DFT results

## Ag2 Hg1 Si1 Te4 in No. 121
DFT-PBEsol results
modulus of rigidity (Hill average): 14.69 GPa
polycrystalline Young's modulus (Hill): 40.03 GPa
C11: 61.00 GPa
C12: 41.20 GPa
C13: 43.26 GPa
C33: 58.89 GPa

## Hf1 O4 V1 in No. 26
SevenNet-0 (machine-learned potential) results
incompressibility: 61 GPa

## Ge1 In1 Pt6 in No. 123, under 1.5 GPa
DFT-PBEsol results
calculated energy gap: 0.00 eV

## ordered HfGe0.5Sn0.5 in No. 160
PET-OMat-S (machine-learned potential) results
atomic volume: 22.7 Å³ per atom

## S2 Se2 Sn1 Zr1, 2D sheet, -1% in-plane biaxial strain
PET-MAD-S 1.6 (machine-learned potential) results
E(ε) − E(0): 2.146 meV per atom
mean normal membrane stress (tension positive): -0.853 N/m

## Ag2 Mn3 O8 Sn1 in No. 36
PBE+U results
lattice parameter a: 5.950 Å
unit cell dimension b: 11.40 Å
cell parameter along the c axis: 10.27 Å

## Sn3Si3P8 in P-6
PET-OMat-S (machine-learned potential) results
formation energy from the elements: 0.17 eV/atom

## beta-MoGe2, under 3 GPa
PET-OMAD-S (machine-learned potential) results
min. optical phonon freq. at Γ (imag. as negative): 194.6 1/cm

## Cd4ZnSe5 in Imm2
Stillinger-Weber (force field) results
incompressibility: 56 GPa

## Bi1 S3 Sb1, 2D sheet
GLLB-SC results
calculated energy gap: 1.77 eV

## C8 Pb1 Si7 in No. 156
DFT-PBEsol results
remark: doubtful: the gap is so narrow that the bands may be crossed or inverted
calculated direct gap Eg,dir: 0.847 eV

## ordered Ga0.5Al0.5P in No. 160
DFT-PBE results
modulus of rigidity (Hill average): 49.19 GPa
polycrystalline Young's modulus (Hill): 122.5 GPa
C11: 154.5 GPa
C12: 47.57 GPa
C13: 38.00 GPa

## ordered AlP0.2Sb0.8 in No. 160
DFT-PBE results
remark: doubtful: the gap is so narrow that the bands may be inverted
electron effective mass m*: 0.12 mₑ

## breithauptite (NiSb) in No. 194, -1% [0001] uniaxial strain
DFT (LDA) results
remark: without LO-TO splitting
highest phonon wavenumber at q = 0 (without LO–TO splitting): 278 1/cm

## L12 AuCu3
PET-MAD-S 1.6 (machine-learned potential) results
formation energy from the elements: -0.03 eV/atom
observed: formation enthalpy = -0.074 eV/atom (320 K)

## Ba1 Hf1 O6 Sr1 Ti1 in No. 47, under biaxial strain of +1% in the (100) plane
DFT-PBEsol results
distance from barium to the furthest atom in its first coordination sphere: 2.880 Å
lattice strain perpendicular to the (100) planes: -0.521 %